## 1T-SnSe2 (P-3m1)
GW (G0W0 from PBE) results
calculated direct gap Eg,dir: 1.305 eV
lab value: smallest direct gap 1.62 eV (optical measurement)

## pyrochlore AgTaO3 (Fd-3m), -1.2% biaxial strain in the (110) plane
r²SCAN results
calculated direct gap Eg,dir: 1.900 eV

## beta-Sn3N4, biaxially strained by -2% in the (0001) plane
GGA-PBE results
remark: doubtful: the gap is so narrow that the bands may be crossed or inverted
calculated direct gap Eg,dir: 0.104 eV
lab value: unstrained Sn3N4 (γ, spinel, Fd-3m): band gap 1.6 eV (direct, approximate)

## Li2ClI (R-3m), (10-10)-plane biaxial strain: -3.6%, cell clamped out of plane
GGA-PBE results
calculated direct gap Eg,dir: 3.333 eV